Computed values

[TPSS] MnAu2 (Immm), on the lattice of MnPt2: D(E) averaged from about 0.2 eV below to about 0.2 eV above EF = 0.428 states/eV per atom, ⟨vF⟩ = 6.367 10⁵ m/s, degree of spin polarisation around EF = -35.99 %, maximum local spin moment = 3.754 μ_B [experimental value: unstrained MnAu2 (I4/mmm): ordered moment 3.6 μB (powder, for Mn, 0 K, neutron diffraction)]